PdSn2 (I41/acd): calculated and measured properties

Lattice constant c. Calculations give 24.22 Å with r2SCANh, 25.12 Å with BEEF-vdW, 23.75 Å with HSE06+D3, 25 Å with revPBE, 24.26 Å with HSE, 24.18 Å with DFT-LDA, 24.58 Å with r²SCAN, 24.7 Å with rev-vdW-DF2, 24.67 Å with vdW-DF3-opt2, 23.98 Å with HSEsol, 24.83 Å with GGA-PBE, 24.39 Å with GGA-PBEsol, 24.45 Å with vdW-DF-cx and 24.27 Å with PBE0. In the lab it is 24.363 Å (tetragonal, powder XRD), 24.353 Å (diffraction) and 24.39 Å (low-temperature, tI48).

Band gap. Calculations give 0.00 eV with DFT-LDA, 0.00 eV with r²SCAN and 0.00 eV with r2SCAN+rVV10. Measurements give 0 eV (a metal, no gap).

Debye temperature. Calculations give 224 K with r²SCAN. Experiment gives 172.2 K (tetragonal, calorimetric, low-temperature heat capacity).

Lattice constant a. Calculations give 6.658 Å with rVV10, 6.488 Å with GGA-PBEsol, 6.479 Å with revPBE+D3, 6.5 Å with HSE, 6.683 Å with B3LYP, 6.546 Å with PBE0, 6.545 Å with MS2, 6.542 Å with r²SCAN, 6.495 Å with r2SCAN+D3, 6.43 Å with DFT-LDA, 6.593 Å with GGA-PBE, 6.508 Å with r2SCAN+D4, 6.546 Å with vdW-DF3-opt2 and 6.635 Å with revPBE. Experiment gives 6.49 Å (low-temperature, tI48), 6.492 Å (tetragonal, powder XRD) and 6.491 Å (diffraction).

Formation energy. Calculations give -0.221 eV/atom with BLYP, -0.354 eV/atom with r2SCANh, -0.38 eV/atom with GGA-PBE, -0.426 eV/atom with GGA-PBEsol, -0.52 eV/atom with HSE06+D3, -0.435 eV/atom with PBE0, -0.34 eV/atom with BEEF-vdW, with its ensemble's spread, -0.437 eV/atom with HSE, -0.323 eV/atom with r2SCAN, corrected for spin-orbit coupling, -0.428 eV/atom with DFT-LDA, -0.428 eV/atom with HSE06, corrected for spin-orbit coupling, -0.434 eV/atom with AM05, -0.386 eV/atom with revPBE+D3 and -0.345 eV/atom with RPBE. In the lab it is -150 kJ/mol, or -0.518 eV per atom (formation enthalpy, at 300 K, by direct drop calorimetry).

Volume. Calculations give 22.49 Å³/atom with GGA-PBE, 22.49 Å³/atom with PET-OMat (a learned potential that was trained on PBE), at its own relaxed structure and not DFT's, 20.82 Å³/atom with DFT-LDA, 21.68 Å³/atom with HSE, 23.12 Å³/atom with RPBE, 24.33 Å³/atom with BLYP, 21.57 Å³/atom with vdW-DF-cx, 21.83 Å³/atom with r²SCAN, 21.6 Å³/atom with PBE+D3, 21.89 Å³/atom with PET-OMATPES (a learned potential that was trained on r2SCAN), at its own relaxed structure and not DFT's, 21.66 Å³/atom with PBE0, 21.95 Å³/atom with MS2, 21.35 Å³/atom with AM05 and 23.23 Å³/atom with rVV10. Measurements give 21.37 Å³/atom (diffraction).